DFT results

According to DFT (PBEsol), K₂LiVO₄ (space group P2₁/c, #14) has a bulk modulus of 34 GPa.

According to DFT (PBEsol), K₂ZnTiSe₄ (space group I-42m, #121) has a bulk modulus of 27 GPa.

At the r2SCAN+rVV10 level, GeSi₂As₃ (space group Cmc2₁, #36) shows a bulk modulus of 37 GPa.

According to r2SCAN+rVV10, Cs₂InGaTe₄ (space group Cc, #9) has a bulk modulus of 20 GPa.

At the DFT (PBEsol) level, HfZn2Al (space group P4/mmm) shows a bulk modulus of 116 GPa.

Experiment gives SnSe (alpha-SnSe, GeS type, orthorhombic Pnma) a bulk modulus of 31.1 GPa (synchrotron powder XRD in DAC). According to r2SCAN meta-GGA, SnSe (stannous selenide) (space group P2₁/m, #11) has a bulk modulus of 24 GPa.

According to r2SCAN meta-GGA, CaP₂N₄ (space group P2₁, #4) has a bulk modulus of 146 GPa.

At the r2SCAN+D4 level, Ag₂MgIn₄Te₄Se₄ (space group P-42m, #111) shows a bulk modulus of 36 GPa.

At the r2SCAN+rVV10 level, InSbS₃ (space group Pnma, #62) shows a bulk modulus of 36 GPa.

According to r2SCAN+U, Ni₂FeF₆ (space group Pbcn, #60) has a bulk modulus of 112 GPa.

At the r2SCAN meta-GGA level, NaNi₄O₅ (space group R-3m, #166) shows a bulk modulus of 172 GPa.

According to r2SCAN meta-GGA, Cs₄Cu₂BiP (space group Amm2, #38) has a bulk modulus of 16 GPa.

According to r2SCAN+U, ThV(BO₃)₂ (space group R-3, #148) has a bulk modulus of 142 GPa.

At the r2SCAN+rVV10 level, NaLiCdTe2 (space group P3m1) shows a bulk modulus of 27 GPa.

According to r2SCAN+U, Zn2Ni2PdPtO8 (space group P2221) has a bulk modulus of 184 GPa.

According to r2SCAN+rVV10, MgAs₂Te₄ (space group R-3m, #166) has a bulk modulus of 36 GPa.

According to r2SCAN meta-GGA, K₂AuAl₃Te₆ (space group C2/c, #15) has a bulk modulus of 25 GPa.

According to r2SCAN meta-GGA, V2FeB2 (space group P4/mbm) has a bulk modulus of 262 GPa.

According to r2SCAN meta-GGA, Dy₂MgCu₂ (space group P4/mbm, #127) has a bulk modulus of 67 GPa.

According to r2SCAN meta-GGA, Ba₃YRuO₆ (space group R-3c, #167) has a bulk modulus of 108 GPa.

At the r2SCAN meta-GGA level, YMgGe (space group P-62m, #189) shows a bulk modulus of 70 GPa.

At the r2SCAN+rVV10 level, Sn₁₃Te₁₀S₃ (space group R3, #146) shows a bulk modulus of 33 GPa.

According to r2SCAN meta-GGA, ScPt₂Ga₄ (space group P6₃/mmc, #194) has a bulk modulus of 126 GPa.

At the r2SCAN meta-GGA level, LuYPd₄Ag₄ (space group Amm2, #38) shows a bulk modulus of 118 GPa.

At the r2SCAN+rVV10 level, In₂AsP (space group P3m1, #156) shows a bulk modulus of 65 GPa.

At the r2SCAN meta-GGA level, NaC₆ (space group R-3m, #166) shows a bulk modulus of 127 GPa.

At the r2SCAN meta-GGA level, Ca₂PbO₄ (dicalcium lead tetraoxide) (space group P-62m, #189) shows a bulk modulus of 115 GPa.

At the r2SCAN+rVV10 level, Na2MgSiS4 (space group C2/c) shows a bulk modulus of 34 GPa.

According to r2SCAN meta-GGA, LiSc₃Se₄ (space group I4/mmm, #139) has a bulk modulus of 76 GPa.

According to r2SCAN+rVV10, WTeSe (space group P-3m1) has a bulk modulus of 46 GPa.

At the r2SCAN meta-GGA level, Be₂PN₃ (space group Pnma, #62) shows a bulk modulus of 223 GPa.

At the r2SCAN+U level, Cr₂₀O₂₉S (space group C2, #5) shows a bulk modulus of 223 GPa.